Calculated properties

PBEsol+D3(BJ) run on 3R-AgInO₂, -0.8% isotropic strain within the (112̄0) plane finished: calculated band gap = 0.3 eV; vs lab value: unstrained AgInO2 (3-layer polytype, R-3m): band gap 2.05 eV (powder, diffuse reflectance)